First-principles data

Ge3Pb2C3 (space group #156) / DFT-r2SCAN / computed band gap: 0.00 eV
HgCdSTe (space group #25), -1% biaxial strain in the (001) plane / PBE+D4 / computed band gap: 0.00 eV
hexagonal diamond Si, +1% biaxial strain in the (10-10) plane, other dimensions held / HSE06@PBE / computed band gap: 0.94 eV; vs measured: unstrained Si (4-layer polytype, P63/mmc): band gap 1.2 eV (optical transmission)
SnO2 (space group #180), on the lattice of TiO2 / DFT-r2SCAN / computed band gap: 2.91 eV; vs measured: unstrained SnO2 (tetragonal): band gap 3.6 eV (bulk value)
CoTiNbSi2 (space group #119) / DFT-PBE / computed band gap: 0.00 eV
TaFePb2O6 (space group #123), +2.4% biaxial strain in the (001) plane / DFT (LDA) (remark: not the ground state) / computed band gap: 0.00 eV
GeSiO4 (space group #12) / vdW-DF-cx / computed band gap: 2.78 eV
TlCuSe2 (space group #122), -0.75% biaxial strain in the (001) plane / PBE+U / computed band gap: 0.00 eV
WSe3 (space group #113) / HSE06@PBE / computed band gap: 1.41 eV
cubic perovskite AlLaO3 / HSEsol / computed band gap: 4.73 eV; vs measured: AlLaO3 (perovskite): band gap 5.6 eV (d-state bandgap)
CdI2-type SnSe2 / optB88-vdW / computed band gap: 0.27 eV; vs measured: band gap 1.03 eV (CdI2 type, single crystal, 77 K, indirect, forbidden transitions, phonon energy ignored, optical absorption edge)
WO3 (space group #129), +1.5% biaxial strain in the (001) plane, other dimensions held / TPSS / computed band gap: 0.65 eV; vs measured: WO3 (P21/c): band gap 2.8 eV (n-type)
Ni2CoHf2Si4 (space group #44), at 2.5 GPa / SCAN / computed band gap: 0.00 eV
Ga2TeSe, sheet, +1.5% uniaxial strain along a shortest lattice vector / DFT-HSE06 / computed band gap: 1.90 eV
MgRbF3 (space group #221), on the lattice of CsMgF3 / HSE06@PBE / computed band gap: 8.49 eV
zinc blende HgSe (space group #216), on the lattice of CdSe / PBE0 (remark: doubtful: the run may have ended in a false, metastable or unconverged electronic or spin state) / computed band gap: 0.66 eV; vs measured: unstrained HgSe (F-43m): band gap 0.0 eV (zero-gap material)
InN, -3.6% biaxial strain in the (11-20) plane / DFT-PBE / computed band gap: 0.00 eV; vs measured: unstrained InN (wurtzite, P63mc): band gap 0.7 eV (298 K, approximate)
ScY2LaO6 (space group #146), -2% uniaxial strain along [11-20] / DFT-PBE / computed band gap: 4.37 eV
RhNb (space group #123) / revPBE / computed band gap: 0.00 eV; vs measured: band gap 0 eV (L1_0, a metal, no gap)
SnZrS4, sheet, +1% biaxial strain in its plane / DFT-PBEsol / computed band gap: 0.27 eV
B2AlP2As (space group P3m1) / HSE06@PBE / computed band gap: 1.31 eV
cubic perovskite TiBaO3, +1.5% shear strain between [001] and [110] / vdW-DF-cx / computed band gap: 1.73 eV; vs measured: unstrained TiBaO3 (Pm-3m): band gap 3.41 eV (thermal gap from high-temperature equilibrium conductivity (above 600 C), conductivity minimum vs PO2)
TaNSe (space group C2/m) / SCAN / computed band gap: 0.59 eV
WC-type NbN, -0.5% biaxial strain in the (0001) plane / DFT (LDA) / computed band gap: 0.00 eV; vs measured: unstrained NbN (phase not stated): band gap 0 eV (a metal, no gap)